Computed values

Formula; Space group; Case; Method; Mean atomic volume [Å³ per atom]; lab value
Mg(OH)2·H2O; P1; -; r2SCAN+D3; 8; -
Al2LiRbSe4; Cc, monoclinic; -; HSEsol; 27; -
Al2NbTiZr2; P-6m2, hexagonal; -; r2SCAN meta-GGA; 19; -
BCu2GaS4; I-4, tetragonal; -; r2SCAN meta-GGA; 16; -
NiPdF6; R-3; -; r2SCAN meta-GGA; 12; -
F7HSr2; P-3m1, trigonal; -; r2SCAN meta-GGA; 16; -
Lu2O6ZnZr; R3, rhombohedral; -; HSE06 hybrid DFT; 13; -
Ag5Al2Fe3S10; C222, orthorhombic; -; r2SCAN meta-GGA; 21; -
Cs2F6NaTl; Fm-3m, cubic; -; r2SCAN meta-GGA; 18; -
FeSi6V2; C222, orthorhombic; -; DFT (PBE); 12; -
AgCs2F8Zr; P4/m, tetragonal; -; r2SCAN meta-GGA; 19; -
MgO6RuSr2; I4/m, tetragonal; -; DFT (PBE); 12; -
CoFe3Se4; P-42m, tetragonal; -; r2SCAN meta-GGA; 22; -
NiO3Sr; C2/m, monoclinic; -; r2SCAN+U; 12; -
INY; P21/c, monoclinic; -; r2SCAN+rVV10; 24; -
LiMg; R-3m, rhombohedral; -; r2SCAN meta-GGA; 21; -
LiNbO3-type FeO3Sc; R3c, rhombohedral; -; DFT (PBE); 11; -
O2Ti; Im-3m, cubic; -; r2SCAN+U; 29; O2Ti (P42/mnm): volume 10.41 Å³/atom (diffraction)
Be2NbNi; R-3m, rhombohedral; -; r2SCAN meta-GGA; 11; -
YIrGa; Pnma; no spin; r2SCAN meta-GGA; 19; -
Ag3O12Pd4; Immm, orthorhombic; -; DFT (PBEsol); 12; -
Tl; P63/mmc; no spin; r2SCAN meta-GGA; 30; Tl (P63/mmc): volume 28.04 Å³/atom (5 K, diffraction)
CsNaHfTe3; C2/c; -; r2SCAN+rVV10; 38; -
Th2C2Br; C2/m; no spin; r2SCAN+rVV10; 21; -